1. cubic mercury telluride (F-43m, no. 216), +1.5% biaxial strain parallel to (110): vdW-DF3-opt2 volume 36.5 Å³ per atom [measured: unstrained HgTe (F-43m): volume = 33.70 Å³/atom (diffraction)]
2. CdSe (Fm-3m), -1% biaxial strain in the (001) plane: r2SCAN+D3(BJ) volume 22.3 Å³ per atom [measured: unstrained CdSe (P63mc): volume = 28.05 Å³/atom (diffraction)]
3. orthorhombic In₄S₄TeSe (Imm2, no. 44): GGA-PBEsol volume 30.8 Å³ per atom
4. MoRh2 (Immm): WC volume 14.2 Å³ per atom
5. La4CuIn3 (Pmm2): r2SCAN+rVV10 volume 30.5 Å³ per atom
6. orthorhombic Rh₂CdPb₃ (Fmmm, no. 69): HSE volume 23.2 Å³ per atom
7. Ta2MoLi (P4/mmm): optB88-vdW volume 16.2 Å³ per atom
8. monoclinic Pt₂InF₈ (C2/m, no. 12), +1% biaxial strain parallel to (010): GGA-PBEsol volume 15.2 Å³ per atom
9. trigonal HfSeTe (P3m1, no. 156), +1% biaxial strain parallel to (0001): optB88-vdW volume 29.0 Å³ per atom
10. orthorhombic Pd₃PtAg₄ (C222, no. 21): GGA-PBEsol volume 15.6 Å³ per atom
11. Cs2SrOsO6 (Fm-3m): DFT-LDA volume 16.0 Å³ per atom
12. cubic MoSnO₄ (P2₁3, no. 198): r²SCAN volume 16.4 Å³ per atom
13. TiNbMo2O6 (R3): r²SCAN volume 11.1 Å³ per atom
14. monoclinic VB₂F₈ (C2/m, no. 12): HSE06+D3(BJ) volume 12.7 Å³ per atom
15. orthorhombic K₅ClI₄ (Immm, no. 71): rev-vdW-DF2 volume 41.1 Å³ per atom
16. SnGeN2 (I-42d): HSE volume 14.3 Å³ per atom